Calculations on In3BN2As2 (Cm) with OFR2 yield an atomic volume of 18 Å3/atom.
With GFN1-xTB (tight binding), we obtain for In4P3As (P3m1) (+2.4% uniaxial strain along [0001]) an atomic volume of 27 Å3/atom.
Calculations on InSbO3 (R3m) (at 1.5 GPa) with AM05 yield an atomic volume of 16 Å3/atom.
With rev-vdW-DF2, we obtain for Ru2AlSi (Fm-3m) an atomic volume of 13 Å3/atom.
With GGA-PBEsol, we obtain for Ge3Si (P-4m2) (at 2 GPa) an atomic volume of 21 Å3/atom.
With GGA-PBEsol, we obtain for Cu2InGaSe2O2 (Fmm2) an atomic volume of 17 Å3/atom.
Calculations on Li2O (Pnma) (+1% uniaxial strain along [010]) with rigid-ion Morse (force field) yield an atomic volume of 8 Å3/atom. Experimentally, unstrained Li2O (Fm-3m) has a volume of 8.26 Å³/atom (diffraction).
With PET-OMat-S (machine-learned potential), we obtain for Pb2SiGe3 (Cm) (at 2 GPa) an atomic volume of 28 Å3/atom.
With AM05, we obtain for Al4PAs3 (Pmm2) an atomic volume of 22 Å3/atom.
With MS-PBEl, we obtain for LaSc2Zn (P4/mmm) an atomic volume of 25 Å3/atom.
With PET-OMat-S (machine-learned potential), we obtain for KNa2BP2 (I4/mmm) an atomic volume of 26 Å3/atom.
Calculations on In2Al3N5 (R-3m) (at 5 GPa) with r²SCAN yield an atomic volume of 10 Å3/atom.
With GGA-PBEsol, we obtain for Ca2MgN2 (Cc) an atomic volume of 16 Å3/atom.
With mBEEF, we obtain for HfW2AlN4 (P3m1) an atomic volume of 12 Å3/atom.
With HSE06, we obtain for Ba4SbTe2Br (I4/mmm) an atomic volume of 43 Å3/atom.
With HSE06, we obtain for La4Zn4As3P (Imm2) an atomic volume of 22 Å3/atom.
Calculations on BaPtInSn2 (Imm2) (-0.8% biaxial strain in the (001) plane) with HSE06 yield an atomic volume of 27 Å3/atom.
With r²SCAN+D3(BJ), we obtain for TiSSe (P3m1) an atomic volume of 20 Å3/atom.
With GGA-PBEsol, we obtain for ZnInAsTe (R3m) an atomic volume of 28 Å3/atom.
With r²SCAN, we obtain for Hf2WAl3 (R-3m) an atomic volume of 17 Å3/atom.
With r²SCAN, we obtain for Au3Cu (Pm-3m) an atomic volume of 16 Å3/atom. Experimentally, it has a volume of 17.07 Å³/atom (diffraction).
Calculations on Al2B (P-3m1) with GGA-PBEsol yield an atomic volume of 13 Å3/atom.
With r²SCAN, we obtain for PbMoF6 (R-3) (remark: doubtful: it relaxed to a cell whose proportions differ from the given one's by over 8%) an atomic volume of 17 Å3/atom.
With LDA, we obtain for LiBaP (P6_3/mmc) an atomic volume of 24 Å3/atom.
Calculations on Pt2Mo-type MoNi2 (-4.5% biaxial strain in the (001) plane) with r²SCAN+rVV10 yield an atomic volume of 11 Å3/atom.
With r²SCAN, we obtain for CuHg2GaS4 (I-4) an atomic volume of 22 Å3/atom.
Calculations on Ti6BSb2 (P-62m) with r²SCAN yield an atomic volume of 17 Å3/atom.
With GGA-PBEsol, we obtain for ZnHfN2 (P3m1) (at 10 GPa) an atomic volume of 11 Å3/atom.
Calculations on CuGaSeTe (I2_12_12_1) with HSE06 yield an atomic volume of 25 Å3/atom.
With GGA-PBEsol, we obtain for chalcostibite CuSbS2 (Pnma) (+1.2% biaxial strain in the (100) plane) an atomic volume of 20 Å3/atom. In experiments on unstrained CuSbS2 (Pnma), the volume is 20.70 Å³/atom (diffraction).
With PET-OMat-S (machine-learned potential), we obtain for TaAl2 (Cmmm) an atomic volume of 16 Å3/atom.
With vdW-DF-cx, we obtain for KRbLaYTe4 (P2/m) an atomic volume of 38 Å3/atom.